compound  space group  case  functional  volume [Å³/atom]  measured
HfNSc  P-6m2  at 7.5 GPa  PBEsol  14.3  -
CdMg7S6Se2  P3m1  -  PBEsol  23.7  -
BaNbS3  Pm-3m  +1% biaxial strain in the (001) plane  PET-MAD-S 1.6 (machine-learned potential)  23.6  -
Cu2GeS4Sr  P3221  +1.5% uniaxial strain along [11-20]  PBEsol  20.2  unstrained Cu2GeS4Sr (P32): volume = 20.81 Å³/atom (diffraction)
BMg2N3Zn  P63/mmc  -  r2SCAN  12.1  -
C2H5N3O3  Cc  at 4 GPa  r²SCAN+rVV10  7.1  C2H5N3O3 (Cc) at ambient pressure: volume = 8.42 Å³/atom (77 K, diffraction)
BaNb2O6  Pmma  -  PBEsol  13.9  BaNb2O6 (P21/c): volume = 13.86 Å³/atom (diffraction)
Al8W  I4/mmm  +2% biaxial strain in the (001) plane  PBEsol  16.0  -
hcp Sc  -  -  HSE06  25.2  volume = 24.81 Å³/atom (diffraction)
O8SSeTe2  Cm  -0.8% uniaxial strain along [100]  MACE-MPA-0 (machine-learned potential)  16.3  -
Mo5NbW4  P4/mmm  +2% uniaxial strain along [001]  PET-MAD-S 1.6 (machine-learned potential)  16.2  -
Al3Ta2Zn3  Pmmm  -  r2SCAN  15.1  -